formula; symmetry; system; functional; result; expt.
Ba2AuO2Cl; No. 166; bromine atom occupying a chlorine lattice site (Br_Cl), 1 of 7 replaced; r2SCAN; substitution energy E_sub 0.40 eV; -
ordered Sn0.25Ge0.75(100) slab; No. 5; slab thickness 16.7 Å, H-passivated; HSE06; E_vac − E_VBM 4.57 eV; -
Nb2V3Tl; No. 38; -; PET-OMat-S (machine-learned potential); compression modulus 148 GPa; -
Ruddlesden–Popper Li2SrTa2O7; No. 139; -; WC; "calculated width of the largest electronic gap close to E_F 2.147 eV; calculated highest occupied to lowest unoccupied eigenvalue gap 2.147 eV"; band gap 3.9 eV (powder, diffuse reflectance)
perovskite YRuO3(100) slab; -; 11.6 Å thin film; HSE06; E_vac − E_VBM 5.07 eV; -
La4PtPd3; Pmm2; -; PET-OMat-S (machine-learned potential); compression modulus 67 GPa; -
Ta2NbMo5; No. 139; -; SevenNet-l3i5 (machine-learned potential); volume 16.7 Å3/atom; -
Ti4InGeN2; P-6m2; O substituting for N, 1 in 8; r2SCAN; "lattice parameter a 3.050 Å; lattice parameter c 13.44 Å; average distance from the dopant site to its 6 nearest neighbors 2.129 Å; ΔV/V (per-atom volumes) 0.050 %"; -